MACE-MPA-0 (machine-learned potential) predicts that orthorhombic Ba₂CuGe₆Ni (Amm2, No. 38) (remark: without LO-TO splitting) has a highest zone-center phonon frequency of 193 cm⁻¹.

HSE06 gives YWO4 (Cmmm) (-1% biaxial strain in the (001) plane) (remark: without LO-TO splitting) a highest zone-center phonon frequency of 843 cm⁻¹.

HSE06 predicts that orthorhombic CaSe₃Sn₂ (Immm, No. 71) (applied [001]–[010] shear of +0.75%) (remark: doubtful: the cell may not be fully relaxed; without LO-TO splitting) has a highest zone-center phonon frequency of 185 cm⁻¹.

AM05 predicts that NiAs-type AlAs (+2% axial strain in the [0001] direction) (remark: without LO-TO splitting) has a highest zone-center phonon frequency of 356 cm⁻¹. As measured, unstrained AlAs (zinc blende, F-43m) has a highest zone-centre phonon of 363 cm⁻¹ (Raman).

MACE-MPA-0 (machine-learned potential) gives rhombohedral Cl₆MgW (R-3, No. 148) (remark: without LO-TO splitting) a highest zone-center phonon frequency of 339 cm⁻¹.

r²SCAN predicts that rock-salt CNb (Fm-3m, No. 225) (+1.5% axial strain in the [111] direction) (remark: without LO-TO splitting) has a highest zone-center phonon frequency of 504 cm⁻¹. In the lab, unstrained CNb (Fm-3m) shows a zone-centre TO phonon of 17 THz (zone-centre optical mode, TO and LO not distinguished).

r²SCAN predicts that SrCa5P3At3 (Cm) (remark: without LO-TO splitting) has a highest zone-center phonon frequency of 267 cm⁻¹.

HSE06 predicts that TaAu2 (P63/mmc) (remark: without LO-TO splitting) has a highest zone-center phonon frequency of 170 cm⁻¹.

PBEsol predicts that rhombohedral O₃PbTi (R3m, No. 160) (lattice fixed to that of PbHfO₃) (remark: doubtful: two programs disagree under PBEsol; without LO-TO splitting) has a highest zone-center phonon frequency of 583 cm⁻¹. Experimentally, unstrained O3PbTi (tetragonal perovskite, P4mm) has a highest zone-centre phonon of 626.8 cm⁻¹ (ceramic, 300 K, unpolarised Raman).

SevenNet-0 (machine-learned potential) predicts that orthorhombic AlZn₃Zr₂ (Pmm2, No. 25) (remark: without LO-TO splitting) has a highest zone-center phonon frequency of 320 cm⁻¹.

HSE06 predicts that cubic LaMg₄Y (F-43m, No. 216) (remark: without LO-TO splitting) has a highest zone-center phonon frequency of 311 cm⁻¹.

r²SCAN predicts that monoclinic AuBa₂In₃ (Cm, No. 8) (at p = 8 GPa) (remark: without LO-TO splitting) has a highest zone-center phonon frequency of 167 cm⁻¹.

PBEsol gives tetragonal ordered AuAl₀.₅Ga₀.₅S₂ (I-4, No. 82) (remark: without LO-TO splitting) a highest zone-center phonon frequency of 420 cm⁻¹.

PBEsol gives SrGaN (P4/nmm) (-2% uniaxial strain along [100]) (remark: without LO-TO splitting) a highest zone-center phonon frequency of 678 cm⁻¹.

rVV10 predicts that orthorhombic C₄N₆ (Cmce, No. 64) (at p = 6 GPa) (remark: without LO-TO splitting) has a highest zone-center phonon frequency of 2292 cm⁻¹.

PBEsol predicts that rhombohedral AlNaO₆Pb₂ (R3, No. 146) (lattice fixed to that of NaFePb₂O₆) (remark: without LO-TO splitting) has a highest zone-center phonon frequency of 588 cm⁻¹.